DFT results

PtAg$_3$Zn$_4$ (space group P4/mmm, no. 123) by PET-OMat-S (machine-learned potential) (remark: doubtful: it relaxed to a cell whose proportions differ from the given one's by over 8%) -> volume 16 Å³/atom
CaLa2P (space group R-3m) by PET-OMat-S (machine-learned potential) -> volume 37 Å³/atom
TiSn$_4$S$_8$Se$_2$ (space group C2/m, no. 12) by r2SCAN+D3(BJ) -> volume 23 Å³/atom
Mg3CoF8 (space group C2/m) by r²SCAN -> volume 11 Å³/atom
Pt10LiPdAg4 (space group Cmmm) by GGA-PBEsol (remark: doubtful: it relaxed to a cell whose proportions differ from the given one's by over 8%) -> volume 15 Å³/atom
Pd$_3$Au$_8$ (space group C2/m, no. 12) by GGA-PBEsol -> volume 16 Å³/atom
BaMg$_6$Au$_4$ (space group P$\bar{6}$m2, no. 187) by PET-OMAD-S (machine-learned potential) -> volume 21 Å³/atom
W3SeS4Te (space group Cm) by rev-vdW-DF2 -> volume 20 Å³/atom
NaTl2AlF6 (space group Fm-3m) by HSE -> volume 15 Å³/atom
ordered Na$_{0.125}$Li$_{0.875}$ (space group Im$\bar{3}$m, no. 229) by GGA-PBEsol -> volume 22 Å³/atom
WMoSiGe$_3$ (space group Cm, no. 8) by r²SCAN -> volume 15 Å³/atom
MgCu$_2$SiSTe$_3$ (space group Cm, no. 8) by HSE -> volume 25 Å³/atom
Hf2Ga2Al (space group Fdd2) by r²SCAN -> volume 17 Å³/atom
Nb$_4$W$_5$ (space group I4/mmm, no. 139) by PET-OMat-S (machine-learned potential) -> volume 17 Å³/atom
InAlO$_3$ (space group R3c, no. 161) by r²SCAN -> volume 10 Å³/atom
MgLaAg (space group P-62m) by r²SCAN -> volume 26 Å³/atom
Ti2Co3NiSi4 (space group C222) by GGA-PBEsol -> volume 12 Å³/atom
Mg4Sc6HfZr (space group I4/mmm) by SOGGA -> volume 23 Å³/atom
V$_5$Al (space group Cmmm, no. 65) by PET-MAD-S 1.6 (machine-learned potential) -> volume 14 Å³/atom
ScAsS$_4$ (space group P$\bar{1}$, no. 2) by r2SCAN+D3(BJ) -> volume 23 Å³/atom
Cr$_3$W (space group C2/m, no. 12) by r²SCAN -> volume 13 Å³/atom
Sr$_2$Zr$_3$O$_8$ (space group C2/m, no. 12) by vdW-DF3-opt1 -> volume 15 Å³/atom
CoTeMoO$_6$ (space group P2$_1$2$_1$2, no. 18) by r2SCAN+rVV10 (remark: not the ground state) -> volume 13 Å³/atom [measured: volume = 13.10 Å³/atom (diffraction)]
KLa2MnO5 (space group Immm) by r²SCAN -> volume 15 Å³/atom